Calculated properties

Crystal	Symmetry	System	Method	Remark	Result	experimental value
SrCaSnPbTe4	P2/m, monoclinic	-	DFT-PBEsol	-	electron band mass 0.18 m0	-
Ti4SnS10	C2/m, monoclinic	+2.4% biaxial strain in the (001) plane	rev-vdW-DF2	-	calculated bandgap 0.16 eV	-
V3Te4	C2/m, monoclinic	-	DFT-r2SCAN	doubtful: it includes the strain energy of another functional's geometry	ΔHf -0.41 eV atom⁻¹	-
AgInAl5	P4/mmm	on the lattice of AgInGa5	DFT-HSE06	-	DOS near EF (about ±0.2 eV) 0.289 states/eV per atom	-
Ir2AgCu3Al2	R3m, rhombohedral	-	optB88-vdW	-	calculated bandgap 0.00 eV	-
ScAlCl6	-	two-dimensional crystal	DFT-r2SCAN	-	E_vac − E_CBM 4.05 eV	-
TaVS5	P-1, triclinic	-	DFT-PBEsol	-	density 5.089 g/cm³; average nearest-neighbor distance 2.251 angstrom; unit-cell edge length a 5.548 angstrom; lattice constant b 6.806 angstrom; c 7.503 angstrom; d_avg (S site to first-shell neighbours) 2.313 angstrom	-
TaSn2PtSe8	P3m1, trigonal	-	DFT (LDA)	doubtful: it includes the strain energy of another functional's geometry	ΔHf -0.40 eV atom⁻¹	-
UAgSn	P63/mmc	-	PBEsol+SOC	-	net magnetization 0.81 μB/atom	-
ordered ZnS0.25Se0.75	Pm, monoclinic	-	PET-MAD-S 1.6 (machine-learned potential)	-	ΔE relative to the Pmn21 configuration 2.960 meV atom⁻¹	-
FePt4PdAs	P4/mmm, tetragonal	on the lattice of FePt4PdP	DFT (LDA)	-	net magnetization 0.00 μB/atom	-
Fr2AgCl6	Fm-3m, cubic	-	DFT-r2SCAN	-	volume per atom 31.2 Å³/atom	-
NbRuCoGa	F-43m, cubic	on the lattice of NbRuCoAl	MS-PBEl	-	DOS near EF (about ±0.2 eV) 0.383 states/eV per atom; average band velocity magnitude at EF 3.415 10⁵ m/s; spin polarization P close to the Fermi level 99.22 %; highest spin magnetic moment among all atomic sites 1.175 μ_B	-
ordered AgZnAl0.5Ga0.5Se3	P1, triclinic	-	r2SCAN+D3(BJ)	-	electron band mass 0.13 m0	-
Hf3S5Te	P3m1, trigonal	+1.2% biaxial strain in the (0001) plane	r2SCAN+D3(BJ)	-	volume per atom 23.9 Å³/atom	-
wurtzite ZnSe	-	+3% uniaxial strain along [11-20]	DFT-r2SCAN	-	volume per atom 23.0 Å³/atom	unstrained ZnSe (P63mc): volume = 22.39 Å³/atom (diffraction)
Pd5AuBi4	Immm	at 4 GPa	DFT-r2SCAN	-	calculated bandgap 0.00 eV	-
Cu2MnSiS3Se	Cm, monoclinic	on the lattice of Cu2CdSiS3Se	evGW0@r2SCAN	-	calculated bandgap 2.04 eV	-
MnCo4Al5	P4/mmm, tetragonal	+1.5% uniaxial strain along [100], other dimensions held	DFT-PBEsol	-	DOS near EF (about ±0.2 eV) 0.489 states/eV per atom; spin polarization P close to the Fermi level -19.93 %; highest spin magnetic moment among all atomic sites 1.954 μ_B; strain energy 2.405 meV atom⁻¹; uniaxial stress (tension positive) 4.244 GPa	-
BaNa2GeSSe3	P1, triclinic	-	SevenNet-l3i5+D3(BJ) (machine-learned potential)	-	VRH shear modulus G 14.07 GPa; E_VRH 35.69 GPa; Poisson's ratio νH in the Hill approximation 0.269; aggregate compressional wave velocity VP 3.240 km s⁻¹; transverse elastic wave velocity in the polycrystal 1.822 km s⁻¹; Debye temperature (elastic) 204.5 K	-
ordered BeSiP0.5As1.5	C2, monoclinic	-	TPSS	-	volume per atom 18.6 Å³/atom	-
V5Mo2	I4/mmm, tetragonal	-	r2SCAN+rVV10	-	volume per atom 13.8 Å³/atom	-
Hf2Mn3Fe	R-3m, rhombohedral	+2.25% biaxial strain in the (10-10) plane	SevenNet-l3i5 (machine-learned potential)	-	volume per atom 14.5 Å³/atom	-
Rb2LaBiS4	P2/m	at 2 GPa	DFT-HSE06	-	calculated bandgap 2.71 eV	-
NaHCl2	Pnnm	+3% uniaxial strain along [010]	TASK	doubtful	electron band mass 1.94 m0	-
Hf3Pt	Pm-3n, cubic	-	MACE-MPA-0 (machine-learned potential)	-	compression modulus 133 GPa	-
CdIn7	Fm-3m, cubic	-	BLYP	doubtful	DOS near EF (about ±0.2 eV) 0.534 states/eV per atom	-
Co2Pd2Fe	I4mm, tetragonal	-	DFT-HSE06	doubtful: it includes the strain energy of another functional's geometry	ΔHf -0.19 eV atom⁻¹	-
C3H5N9	P-1, triclinic	at 1.5 GPa	HSE06+D3	-	volume per atom 9.0 Å³/atom	C3H5N9 (P-1) at ambient pressure: volume = 9.92 Å³/atom (150 K, diffraction)
C20H14F4O4	P-1, triclinic	-	HSE06+D3(BJ)	without LO-TO splitting	highest Γ-point phonon frequency 3261 cm^-1	-
Nb3TeI7	P3m1, trigonal	-	r2SCANh	-	calculated bandgap 1.18 eV	-
EuPd5	P6/mmm	on the lattice of EuNi5	PBEsol+SOC	-	net magnetization 1.08 μB/atom	-